Simulation summary

1. CrSO4F (space group C2/c): r²SCAN+U volume per atom 11 A^3/atom
2. ordered P2Se1.5S1.5 (space group Pmc21): r²SCAN+rVV10 volume per atom 22 A^3/atom
3. Ga2CuRu (space group I4/mmm): DFT (r2SCAN) volume per atom 13 A^3/atom
4. Ca5Ge3 (space group I4/mcm): r²SCAN+rVV10 volume per atom 27 A^3/atom [expt.: volume 27.69 Å³/atom (diffraction)]
5. SnCdCu2Se3S (space group Cm): hybrid DFT (HSE06) volume per atom 24 A^3/atom
6. HgGeTe (space group P3m1): r²SCAN+rVV10 volume per atom 27 A^3/atom
7. SnDySbO6 (space group P312): DFT (r2SCAN) volume per atom 13 A^3/atom
8. La4Bi2O (space group I4/mmm): DFT (r2SCAN) volume per atom 30 A^3/atom
9. Al5As3S3 (space group Cm): HSE06+D3 volume per atom 21 A^3/atom
10. CdMgPbO4 (space group P4122): DFT (r2SCAN) volume per atom 13 A^3/atom
11. VO2(B) (space group C2/m): hybrid DFT (HSE06) volume per atom 11 A^3/atom [expt.: volume 11.42 Å³/atom (diffraction)]
12. Pb2Mg6Si (space group Immm): DFT (r2SCAN) volume per atom 25 A^3/atom